Simulation summary

W2PaBaN6 in P4/mmm, #123; r²SCAN+rVV10; theoretical band gap 0.00 eV
alpha-silver metavanadate in C2/c, #15; hybrid DFT (HSE06); theoretical band gap 3.17 eV
Nb4SiC2 in Cmcm; DFT (r2SCAN); theoretical band gap 0.00 eV
germanium monosulfide in P2_1/m, #11; DD-r²SCANH with spin-orbit coupling; theoretical band gap 1.13 eV; vs lab value: GeS (Pnma): band gap = 1.59 eV (single crystal, room-temperature absorption)
Ba2SrB3O3N3 in Cc; hybrid DFT (HSE06); theoretical band gap 4.05 eV
EuKF4 in Pnma, #62; hybrid DFT (HSE06); theoretical band gap 4.96 eV
U2Ca2O7 in Fd-3m, #227; hybrid DFT (HSE06); theoretical band gap 3.01 eV
SrTaO2N in Cmcm; r²SCAN+rVV10; theoretical band gap 1.25 eV; vs lab value: SrTaO2N (perovskite, I4/mcm): optical gap = 2.1 eV (powder, 298 K, diffuse reflectance onset)